DFT results

Within DFT (r2SCAN), orthorhombic ErNiGa in Pnma (remark: 4f levels left out) is found to have a computed band gap of 0.0 eV. Within r2SCAN+U, monoclinic ZnV3O(PO4)3 in P2_1 is found to have a computed band gap of 0.8 eV. EuCu(SeO3)2 in C2/c was studied in DFT (r2SCAN), where its computed band gap equals 0.0 eV. α-CuAlCl4 was studied in hybrid DFT (HSE06), where its computed band gap equals 4.5 eV. In experiments on it, the optical gap is 4.39 eV (powder, diffuse reflectance). cubic Ba2PmUO6 in Fm-3m was studied in hybrid DFT (HSE06) (remark: 4f levels left out), where its computed band gap equals 4.0 eV. Within DFT (r2SCAN), Sc2V2Ge2N in I4/mmm is found to have a computed band gap of 0.0 eV. tetragonal BiAsO4 in I4_1/amd was studied in hybrid DFT (HSE06), where its computed band gap equals 4.9 eV. Within DFT (r2SCAN), monoclinic RhRuTe4 in P2_1/c is found to have a computed band gap of 0.0 eV. CeOs4B4 in P42/n was studied in DFT (r2SCAN), where its computed band gap equals 0.1 eV. Within hybrid DFT (HSE06), ZnCrPuO6 in P-31c is found to have a computed band gap of 1.7 eV. monoclinic Rh3S8 in P2_1/c was studied in hybrid DFT (HSE06), where its computed band gap equals 0.0 eV. rhombohedral Pd6Zn in R-3m was studied in DFT (r2SCAN), where its computed band gap equals 0.0 eV. Within DFT (r2SCAN), Y6Cu2In in Immm is found to have a computed band gap of 0.0 eV. tetragonal GdAuSe2 in P-42_1m was studied in hybrid DFT (HSE06), where its computed band gap equals 1.1 eV. Within hybrid DFT (HSE06), orthorhombic Rb2Pd3S4 in Fddd is found to have a computed band gap of 2.3 eV. Within hybrid DFT (HSE06), PtInS in Pmn21 is found to have a computed band gap of 0.0 eV. Within DFT (r2SCAN), tetragonal VFe6Al in P4/mmm is found to have a computed band gap of 0.0 eV. monoclinic Ru(NH3)2(NO)Cl3 in P2_1/c was studied in hybrid DFT (HSE06), where its computed band gap equals 3.5 eV. Within hybrid DFT (HSE06), tetragonal SrSnSe2F in P4/nmm is found to have a computed band gap of 0.0 eV. orthorhombic SrCaMnTe3 in Cmcm was studied in r2SCAN+rVV10, where its computed band gap equals 1.7 eV. tetragonal ScTi2TaC4 in I4/mmm was studied in DFT (r2SCAN), where its computed band gap equals 0.0 eV. Tb6IrBr10 in P-1 was studied in hybrid DFT (HSE06) (remark: 4f levels left out), where its computed band gap equals 0.5 eV. tetragonal Ca3Hg2In in P4/mmm was studied in DFT (r2SCAN), where its computed band gap equals 0.0 eV. Within hybrid DFT (HSE06), cubic CuMn5S8 in F-43m is found to have a computed band gap of 0.0 eV.